Calculated properties

compound, space group, system, method, remark, result, experiment
InGaSSe, R3m, -, HSE06+D3(BJ), -, computed widest DOS gap near the Fermi level EF 1.462 eV; computed energy separation between the highest filled and lowest empty states 1.462 eV, -
C-type lutetium disilicate, -, "Sn_Si center, 1 of 6 replaced", DFT (r2SCAN), -, computed widest DOS gap near the Fermi level EF 4.793 eV; computed energy separation between the highest filled and lowest empty states 4.793 eV, "undoped Lu2Si2O7 (C2/m): optical gap = 7.15 eV (10 K, exciton peak in synchrotron VUV luminescence excitation)"
Ga4Al4As7Sb, Cm, -, r²SCAN+rVV10, -, computed widest DOS gap near the Fermi level EF 0.955 eV; computed energy separation between the highest filled and lowest empty states 0.955 eV, -
In2Ga2Al3Sb7, P1, "As substituting for Sb (site 3 of 7), 1 in 14", hybrid DFT (HSE06), -, computed widest DOS gap near the Fermi level EF 1.010 eV; computed energy separation between the highest filled and lowest empty states 1.010 eV, -
Sr2CaO3, Fddd, "Sc_Ca center, 1 of 4 replaced", hybrid DFT (HSE06), -, computed widest DOS gap near the Fermi level EF 4.439 eV; computed energy separation between the highest filled and lowest empty states 0.000 eV, -
Zn2SiGeP4, I-4, "neutral Va_Zn center (site 2 of 2), cell size N_atoms = 40", hybrid DFT (HSE06), -, computed widest DOS gap near the Fermi level EF 1.596 eV; computed energy separation between the highest filled and lowest empty states 0.000 eV, -
Mg15PdC8, F-43m, -, hybrid DFT (HSE06), -, computed widest DOS gap near the Fermi level EF 0.982 eV; computed energy separation between the highest filled and lowest empty states 0.000 eV, -
α-ruthenium tetraphosphide, P21/c, "Ge_P center (next to 3 P and 1 Ru), 1 of 24 replaced", hybrid DFT (HSE06), -, computed widest DOS gap near the Fermi level EF 1.064 eV; computed energy separation between the highest filled and lowest empty states 0.000 eV, "undoped RuP4 (r, CdP4 type, P21/c): band gap = 0.38 eV (powder, 300 to 500 K, thermal gap, twice the resistivity activation energy, resistivity vs temperature)"
RbBe4As3, P4/mmm, "neutral Va_As center (4-fold site), cell size N_atoms = 32", DFT-LDA, "doubtful: the moment doesn't fit the electron count, so bands are partly filled on this k-mesh", computed widest DOS gap near the Fermi level EF 0.687 eV; computed energy separation between the highest filled and lowest empty states 0.000 eV, -
Mg2CdZnSe4, P3m1, "neutral O_i center, cell size N_atoms = 32", RS-DDH, -, computed widest DOS gap near the Fermi level EF 2.676 eV; computed energy separation between the highest filled and lowest empty states 2.676 eV, -
monoclinic gallium sesquioxide, -, "Ni_Ga center (6-fold site), Ni doping level: 8.33%", HISS, doubtful, computed widest DOS gap near the Fermi level EF 3.318 eV, "undoped Ga2O3 (β, C2/m): band gap = 4.6 eV"
α-sodium vanadium trioxide, C2/c, -, HISS, -, computed widest DOS gap near the Fermi level EF 5.891 eV; computed energy separation between the highest filled and lowest empty states 5.891 eV, "band gap = 3.1 eV (powder, 295 K, diffuse reflectance)"
SrTl2SnCl6, R3, -, DFT (r2SCAN), -, computed widest DOS gap near the Fermi level EF 3.668 eV; computed energy separation between the highest filled and lowest empty states 3.668 eV, -
KNa2BO3, Pmmn, "Sr_Na center, 1 of 8 replaced", hybrid DFT (HSE06), -, computed widest DOS gap near the Fermi level EF 3.893 eV; computed energy separation between the highest filled and lowest empty states 0.000 eV, -
YSc5InN7, Cm, -, hybrid DFT (HSE06), -, computed widest DOS gap near the Fermi level EF 1.586 eV; computed energy separation between the highest filled and lowest empty states 1.586 eV, -
CsAlCl4 (caesium tetrachloroaluminate), Pnma, -, hybrid DFT (HSE06), -, computed widest DOS gap near the Fermi level EF 6.828 eV; computed energy separation between the highest filled and lowest empty states 6.828 eV, -
alpha-dilithium oxide, -, -, revM11, -, computed widest DOS gap near the Fermi level EF 12.04 eV; computed energy separation between the highest filled and lowest empty states 12.04 eV, band gap = 8.0 eV
Cs2PoCl2Br4, I4/mmm, "Te substituting for Po, 1 in 4", N12, -, computed widest DOS gap near the Fermi level EF 2.549 eV; computed energy separation between the highest filled and lowest empty states 2.549 eV, -
Ba2LaTaO6, R-3, "Nb substituting for Ta, 14.3% Nb", DFT (PBEsol), -, computed widest DOS gap near the Fermi level EF 3.564 eV; computed energy separation between the highest filled and lowest empty states 3.564 eV, -
cinnabar mercury(II) telluride, -, "vanadium dopant on a mercury site, 1 of 12 replaced", HISS, -, computed widest DOS gap near the Fermi level EF 1.295 eV; computed energy separation between the highest filled and lowest empty states 1.295 eV; total spin moment ms of the cell 3 Bohr magnetons; maximum local spin moment 2.789 Bohr magnetons, "undoped HgTe (zincblende, F-43m): band gap = 0.0 eV (298 K, zero-gap, direct)"
ScVP2O8, C2/m, "neutral Va_O center (site 3 of 3), cell size N_atoms = 36", PBEsol0, -, computed widest DOS gap near the Fermi level EF 3.784 eV; computed energy separation between the highest filled and lowest empty states 3.784 eV; total spin moment ms of the cell 6 Bohr magnetons; maximum local spin moment 1.629 Bohr magnetons, -
La2CuSbS5, Ima2, "Hg substituting for Sb, 1 in 4", DFT (PBEsol), doubtful: it relaxed to a cell whose proportions differ from the given one's by over 8%, computed widest DOS gap near the Fermi level EF 0.732 eV; computed energy separation between the highest filled and lowest empty states 0.000 eV, undoped La2CuSbS5 (Ima2): band gap = 2.06 eV
KAcSeTe, R3m, -, HSE06+SOC, -, computed widest DOS gap near the Fermi level EF 2.498 eV; computed energy separation between the highest filled and lowest empty states 2.498 eV, -
RuSi4P4, P1, -, DFT (PBEsol), -, computed widest DOS gap near the Fermi level EF 1.337 eV; computed energy separation between the highest filled and lowest empty states 1.337 eV, "optical gap = 1.9 eV (at an unstated temperature, by diffuse reflectance)"